{"compound": "K2Li2SeTe", "space_group": "P4mm, tetragonal", "system": "uniaxial [110] strain of -1.2%", "method": "HISS", "calculated Eg [eV]": 3.60}
{"compound": "CoFe3Nb2", "space_group": "R-3m, rhombohedral", "method": "r²SCAN", "net spin moment [μB/atom]": 1.56}
{"compound": "AgLi2Sn", "space_group": "Fm-3m, cubic", "method": "PET-MAD-S 1.6 (machine-learned potential)", "heat of formation [eV atom⁻¹]": -0.30}
{"compound": "HfAgZn", "space_group": "P4/nmm", "method": "GGA-PBEsol", "min. optical phonon freq. at Γ (imag. as negative) [cm^-1]": 73.71, "ρph(300 K) in the ab plane [uOhm cm]": 23.48, "ρc (phonon-limited, 300 K) [uOhm cm]": 24.31, "electron-phonon coupling constant λ": 0.419, "electron MFP at 300 K [nm]": 6.049}
{"compound": "As2Cd", "space_group": "I4122, tetragonal", "system": "(110) plane strained biaxially by -4.5%", "method": "HSE06", "calculated Eg [eV]": 1.02, "expt.": "unstrained As2Cd (I4122): band gap 1.0 eV (approximate value, crystalline)"}
{"compound": "Ga5IrZr", "space_group": "P4/mmm, tetragonal", "method": "PET-OMat-S (machine-learned potential)", "bulk elastic modulus [GPa]": 109}
{"compound": "CaIrLaSr2", "space_group": "P4/mmm, tetragonal", "method": "PET-MAD-S 1.6 (machine-learned potential)", "bulk elastic modulus [GPa]": 32}
{"compound": "Zr3S2Se4", "space_group": "P-3m1", "method": "LDA", "min. optical phonon freq. at Γ (imag. as negative) [cm^-1]": 23.48}
{"compound": "Nb2S", "space_group": "P4/nmm", "method": "rev-vdW-DF2", "DOS within ~0.4 eV of EF [states/eV per atom]": 0.603}
{"compound": "CN2Ta6", "space_group": "P-31m, trigonal", "method": "MS-PBEl", "cell volume per atom [Å³/atom]": 13.4}
{"compound": "TaNb4N5", "space_group": "P-6m2", "method": "PET-MAD-S 1.6 (machine-learned potential)", "heat of formation [eV atom⁻¹]": -1.37}
{"compound": "GdGe2InPt", "space_group": "I-4m2, tetragonal", "method": "HSE06", "heat of formation [eV atom⁻¹]": -0.54}
{"compound": "NiBiIn4", "space_group": "P4/mmm", "method": "r²SCAN", "ρ [g/cc]": 7.936, "average nearest-neighbor distance ⟨dNN⟩ [Å]": 2.778, "lattice constant a [Å]": 4.445, "lattice constant c [Å]": 7.700, "⟨dNN⟩ (Bi site, 8-fold coordination) [Å]": 3.224}
{"compound": "CdSTe4Zn4", "space_group": "Imm2, orthorhombic", "method": "HSE12", "mh* (harmonic average over directions) [mₑ]": 0.279}
{"compound": "In3Ni2", "space_group": "P-3m1, trigonal", "system": "(11-20)-plane biaxial strain: +2%, cell clamped out of plane", "method": "r²SCAN", "remark": "without LO-TO splitting", "maximum zone-center phonon frequency (no LO-TO splitting) [cm^-1]": 188}
{"compound": "Ga4MgP4S", "space_group": "R3m, rhombohedral", "system": "constrained to the CdGa4P4S lattice", "method": "r2SCAN+D3(BJ)-ATM", "calculated Eg [eV]": 1.61}
{"compound": "AgAlCu", "space_group": "Ama2, orthorhombic", "method": "PET-MAD-S 1.6 (machine-learned potential)", "Voigt–Reuss–Hill shear modulus [GPa]": 42.30, "E_VRH [GPa]": 112.2, "VRH Poisson's ratio": 0.326, "longitudinal sound velocity vl (polycrystalline) [km s⁻¹]": 4.620, "isotropic aggregate VS [km s⁻¹]": 2.346, "Debye temperature ΘD from the average sound velocity [K]": 322.6}
{"compound": "Br5Ca2IK2", "space_group": "Amm2, orthorhombic", "method": "HSE06", "maximum zone-centre phonon frequency ω_max of the modelled cell [cm^-1]": 207.8, "KCaBr3–KCaI3 mixing energy (Cmcm endmembers as reference) [meV/atom]": 8.061}
{"compound": "Al2Zr", "space_group": "P6/mmm, hexagonal", "method": "GGA-PBEsol", "DOS within ~0.2 eV of EF [states/eV per atom]": 0.399, "avg. Fermi velocity vF [10⁵ m/s]": 6.203}
{"compound": "B2 LuZn", "space_group": "Pm-3m", "method": "OFR2", "DOS within ~0.2 eV of EF [states/eV per atom]": 0.738, "avg. Fermi velocity vF [10⁵ m/s]": 4.683, "intraband plasma frequency ωp (isotropic average) [eV]": 5.001, "ρ × λ (directional average) [10⁻¹⁶ Ω m²]": 10.71}
{"compound": "CNiSr", "space_group": "P42/mmc, tetragonal", "method": "PET-OMat-S (machine-learned potential)", "maximum zone-centre phonon frequency ω_max of the modelled cell [cm^-1]": 745.2}
{"compound": "MoTa2", "space_group": "P-3m1, trigonal", "method": "HSE06", "min. optical phonon freq. at Γ (imag. as negative) [cm^-1]": 113.0}
{"compound": "AsCaCdH", "space_group": "P63mc, hexagonal", "method": "r²SCAN", "cell volume per atom [Å³/atom]": 20.2}
{"compound": "As2In5P2Sb", "space_group": "I-4m2, tetragonal", "method": "TASK", "electron band mass [mₑ]": 0.05}
{"compound": "MgMo2O4", "space_group": "Fd-3m, cubic", "system": "at a pressure of 12 GPa", "method": "PET-OMAD-S (machine-learned potential)", "cell volume per atom [Å³/atom]": 10.4}
{"compound": "CdInAlSe4", "space_group": "I-4", "system": "on the lattice of MgInAlSe4", "method": "RS-DDH", "calculated Eg [eV]": 2.53}
{"compound": "BrClI4Rb2Zr", "space_group": "I4mm, tetragonal", "method": "GGA-PBEsol", "mean electronic dielectric constant ε∞": 4.231, "long-wavelength refractive index n∞ averaged over polarisation directions": 2.057}
{"compound": "GeMn2Pd2Si3Sr2", "space_group": "C2, monoclinic", "method": "PET-OMat-S (machine-learned potential)", "cell volume per atom [Å³/atom]": 18.1}
{"compound": "Au2PRbSe4", "space_group": "I222, orthorhombic", "system": "at a pressure of 1.5 GPa", "method": "HSE06", "min. optical phonon freq. at Γ (imag. as negative) [cm^-1]": 15.22}
{"compound": "full-Heusler Co2GeMn", "system": "uniaxial [111] strain of +1.6%, laterally clamped", "method": "HSE06", "calculated Eg [eV]": 0.00, "expt.": "unstrained Co2GeMn (L21 Heusler, Fm-3m): band gap 0 eV (metallic, no gap)"}
{"compound": "MgTiPtZn", "space_group": "F-43m", "method": "WC", "DOS within ~0.2 eV of EF [states/eV per atom]": 0.494, "avg. Fermi velocity vF [10⁵ m/s]": 2.924}
{"compound": "Al5InN6", "space_group": "P31m, trigonal", "method": "GGA-PBEsol", "maximum zone-centre phonon frequency ω_max of the modelled cell [cm^-1]": 751.2}